formula, space group, system, theory, remark, result, observed
RbAlO2, Fd-3m, -, HSE, -, computed energy band gap 5.07 eV, -
RhCd2, P4/mmm, -, MACE-MPA-0 (machine-learned potential), -, average volume per atom 21.9 Å³ per atom, -
Ba2BiTaO6, R-3, -0.8% biaxial strain in the (0001) plane, SevenNet-0+D3(BJ) (machine-learned potential), without LO-TO splitting, highest-frequency Γ mode without LO–TO splitting 769 cm⁻¹, -
AlYO3, P3m1, at 2 GPa, GGA-PBEsol, -, a-axis length 3.312 Å; lattice parameter c 6.073 Å; density 4.716 g/cm^3; average nearest-neighbor distance 1.967 Å; d_min(Y–first shell) 2.173 Å; maximum distance from Y to its first-shell neighbors 2.266 Å, "AlYO3 (orthorhombic perovskite, Pnma) at ambient pressure: density 5.35 g/cm³"
ScP2S4I, P4/mmm, at 3 GPa, PET-MAD-S 1.6 (machine-learned potential), -, average volume per atom 23.4 Å³ per atom, -
Na2Hf3Cl8, R3m, -, GGA-PBEsol, -, m_h* (harmonic average over directions) 1.574 m_0, -
ZrMoSe3Te, P3m1, -, r²SCAN, -, computed energy band gap 0.00 eV, -
BaFe2S4, I4/m, -1.5% uniaxial strain along [001], DFT-LDA, "doubtful: the average over energy may be far from the value at the Fermi level itself, and can even change the other way", electronic DOS in a window of about ±0.2 eV centered on the Fermi energy 0.609 states/eV per atom, -
TiVO4, Pmn21, -, GGA-PBEsol, -, electronic DOS in a window of about ±0.4 eV centered on the Fermi energy 0.349 states/eV per atom; spin polarization near E_F 90.02 %; maximum atom-resolved spin moment 0.886 Bohr magnetons, -
LiPO2, P4mm, -, rev-vdW-DF2, -, formation energy per atom -1.49 eV atom⁻¹, -
ordered TiSi0.75Ge0.25, Fmmm, -, MACE-MPA-0 (machine-learned potential), -, Voigt–Reuss–Hill shear modulus 42.45 GPa; modulus of elasticity (Hill average) 113.8 GPa; Poisson's ratio ν_H in the Hill approximation 0.340; polycrystalline P-wave velocity 6.010 km s⁻¹; transverse wave speed c_T in a polycrystalline solid 2.958 km s⁻¹; elastic-constant Debye temperature T_D 401.8 K, -
AsGa2AlP4, P-4m2, -, BLYP, -, average volume per atom 23.7 Å³ per atom, -
NaTiNBr, R3m, "+2% biaxial strain in the (11-20) plane, other dimensions held", CHGNet 0.3.0 (machine-learned potential), -, energy difference ΔE with respect to the unstrained lattice 4.518 meV per atom; direction-averaged in-plane stress σ_ip (positive for tension) 1.852 GPa, -
MoSeS (molybdenum sulfide selenide), -, two-dimensional (2D) nanosheet, r2SCAN+rVV10, doubtful, CBM depth below vacuum 3.84 eV, -
Ba2TiPbO6, Amm2, -1.5% biaxial strain in the (001) plane, TPSS, -, electron effective mass m* 0.58 m_0, -
Bi2Te3 (bismuth telluride), R-3m, -, PBE+D3(BJ), -, a-axis length 4.385 Å; lattice parameter c 30.13 Å; density 7.951 g/cm^3; average nearest-neighbor distance 3.103 Å; d_min(Bi–first shell) 3.069 Å; maximum distance from Bi to its first-shell neighbors 3.238 Å, "a = 4.395, c = 30.44 Å (tellurobismutite), density 7.815 g/cm³ (tellurobismuthite)"
PtFeCo3Ni3, P4mm, -, PET-OMat-S (machine-learned potential), without LO-TO splitting, highest-frequency Γ mode without LO–TO splitting 258 cm⁻¹, -
MgGeO2, P4/nmm, -, r²SCAN, doubtful: it includes the strain energy of another functional's geometry, formation energy per atom -1.76 eV atom⁻¹, -
LiF, Fm-3m, -, SCAN, -, average volume per atom 8.1 Å³ per atom, volume 8.17 Å³/atom (diffraction)
Hf3ZrCN3, R3m, -, PET-OMat-S (machine-learned potential), -, frequency of the lowest Γ-point optical mode (negative values denote imaginary frequencies) 85.93 cm⁻¹, -
Na2Co5Si4O14, P-1, -, PBE+U, -, formation energy per atom -2.33 eV atom⁻¹, -
ScN (scandium nitride), Fm-3m, +2% uniaxial strain along [111], MACE-MPA-0 (machine-learned potential), -, energy difference ΔE with respect to the unstrained lattice 5.779 meV per atom; longitudinal stress in uniaxial tension (+) or compression (−) 8.049 GPa, -
NbMo2N3, P-6m2, "+1% biaxial strain in the (10-10) plane, other dimensions held", r²SCAN, -, electronic DOS in a window of about ±0.4 eV centered on the Fermi energy 0.432 states/eV per atom; energy difference ΔE with respect to the unstrained lattice 5.187 meV per atom; direction-averaged in-plane stress σ_ip (positive for tension) 8.331 GPa, -
ScAlO3 (scandium aluminate), R3c, -, RPBE, -, bulk modulus K 169 GPa, "ScAlO3 (orthorhombic perovskite, Pnma): bulk modulus 232 GPa (298 K)"